PET-OMat-S (machine-learned potential) run on SnGe [R3̄m], -4.5% biaxial strain in the (11-20) plane, other dimensions held finished: energy relative to the unstrained cell = 43.68 meV/atom, mean in-plane stress, positive in tension = -5.526 GPa
hybrid DFT (HSE06) run on W₂SeTe₃ [P3̄m1] finished: calculated band gap = 0.83 eV
MACE-MPA-0 (machine-learned potential) run on WNbCo₆ [P6̄m2] finished: shear modulus (Hill average) = 111.8 GPa, Young's modulus (Hill average) = 291.8 GPa, elastic constant C11 = 418.6 GPa, elastic constant C12 = 169.7 GPa, elastic constant C13 = 154.7 GPa, elastic constant C33 = 448.9 GPa
optB88-vdW run on ZrTiNb₂N₄ [R3m], +2% biaxial strain in the (0001) plane, other dimensions held finished: density of states within about 0.2 eV of the Fermi level = 0.420 states/eV per atom
MACE-MPA-0+D3(BJ) (machine-learned potential) run on CsPbFBr₂ [P4/mmm], -1.5% uniaxial strain along [110] finished: energy relative to the unstrained cell = 0.415 meV/atom, uniaxial stress, positive in tension = -0.247 GPa
WC run on MgZnO2 [P3m1], +2% biaxial strain in the (0001) plane finished: volume = 11.8 Å³/atom
MACE-MPA-0 (machine-learned potential) run on 1T-PdTe₂, -1% biaxial strain in the (0001) plane finished: volume = 25.2 Å³/atom [experimental value: unstrained PdTe2 (P-3m1): volume 23.90 Å³/atom (113 K, diffraction)]
DFT (PBE) run on ZrOs [Pm-3m] finished: density of states within about 0.2 eV of the Fermi level = 0.237 states/eV per atom
DFT (r2SCAN) run on ThZn₂ [P6/mmm], +3.6% shear strain between [1-100] and [11-20] (remark: without LO-TO splitting) finished: highest zone-center phonon = 202 cm-1
DFT (r2SCAN) run on fluorite ThO₂ finished: lattice constant a = 5.602 Å, density = 9.977 g/cm³, mean distance to the nearest neighbour = 2.426 Å [experimental value: a = 5.59 Å (cubic), density 10 g/cm³ (face-centred cubic)]
PET-OMAD-S (machine-learned potential) run on WS3 [P4/nmm] finished: volume = 28.5 Å³/atom
DFT (r2SCAN) run on NiSnO₃ [R3c] (remark: doubtful) finished: hole mass (harmonic mean over directions) = 7.272 m_e
HSE06@PBE run on Cs₃RbCl₄ [Cmmm], +2% biaxial strain in the (001) plane finished: calculated band gap = 6.02 eV
PET-MAD-S 1.6+D3(BJ) (machine-learned potential) run on K₂TaNbO₆ [Pm] finished: volume = 12.8 Å³/atom
DFT (LDA) run on HfTi₂VS₈ [P2/m] finished: calculated band gap = 0.00 eV
PET-MAD-S 1.6 (machine-learned potential) run on In₃Al₃AsSb₅ [P3m1] finished: shear modulus (Hill average) = 24.17 GPa, Young's modulus (Hill average) = 62.20 GPa, elastic constant C11 = 83.13 GPa, elastic constant C12 = 31.82 GPa, elastic constant C13 = 27.96 GPa, elastic constant C33 = 96.28 GPa
DFT (PBE) run on HfTiGe₂ [Pmma], -1.2% uniaxial strain along [001] (remark: doubtful) finished: energy relative to the unstrained cell = 0.693 meV/atom, uniaxial stress, positive in tension = -0.999 GPa
DFT (r2SCAN) run on CuCd [Pm3̄m] (remark: without LO-TO splitting) finished: highest zone-center phonon = 164 cm-1
HSE06@PBE run on HfSSe [P2/m], +1% uniaxial strain along [001] finished: calculated band gap = 1.21 eV
DFT (PBE) run on wurtzite InAs finished: bulk modulus = 48 GPa [experimental value: InAs (4-coordinated, F-43m): bulk modulus 59.2 GPa]
DFT (PBE) run on CaYAl8 [Cmmm], +1.2% uniaxial strain along [010] finished: longest distance from Y to its first shell of neighbours = 3.578 Å, mean transverse strain = -0.541 %
DFT (PBEsol) run on ilmenite-type ZnSnO₃ finished: density = 6.730 g/cm³, mean distance to the nearest neighbour = 2.033 Å, lattice constant a = 5.315 Å, lattice constant c = 14.04 Å, mean distance from the Zn site to its 6 nearest neighbours = 2.157 Å [experimental value: a = 5.284, c = 14.091 Å (ilmenite, powder X-ray diffraction)]
PET-OMat-S (machine-learned potential) run on Mn₂Co₂N [Cmmm] finished: lowest optical phonon at the zone centre (negative if imaginary) = 107.2 cm⁻¹
AM05 run on Co [Fm3̄m] finished: magnetic moment = 1.59 μB/atom [experimental value: saturation moment per atom 1.7 μB (close-packed cubic)]
DFT (PBE) run on Ti₄ZnSnN₂ [P6̄m2], -1% biaxial strain in the (0001) plane finished: density of states within about 0.2 eV of the Fermi level = 0.540 states/eV per atom
hybrid DFT (HSE06) run on SnS, sheet, on the lattice of SnSe finished: calculated band gap = 2.03 eV
PET-OMat-S+D3(BJ) (machine-learned potential) run on WMoS₂Se₂ [P3m1], +2% uniaxial strain along [11-20] finished: volume = 18.9 Å³/atom
DFT (PBEsol) run on PbZrO₂Se [P4/mmm] finished: hole mass (harmonic mean over directions) = 0.169 m_e
DFT (PBEsol) run on Sc₅InN₆ [P2/m] finished: electron effective mass = 0.25 m_e
DFT (LDA) run on Mg₂TiSiO₆ [R3] finished: hole mass (harmonic mean over directions) = 1.673 m_e, shear modulus (Hill average) = 107.3 GPa, Young's modulus (Hill average) = 271.6 GPa, elastic constant C11 = 393.8 GPa, elastic constant C12 = 161.2 GPa
MS2 run on ScHF₂ [P4/mmm] finished: formation energy = -2.72 eV/atom
DFT (r2SCAN) run on MoSi2-type Au₂Al [I4/mmm] (remark: without LO-TO splitting) finished: highest zone-center phonon = 193 cm-1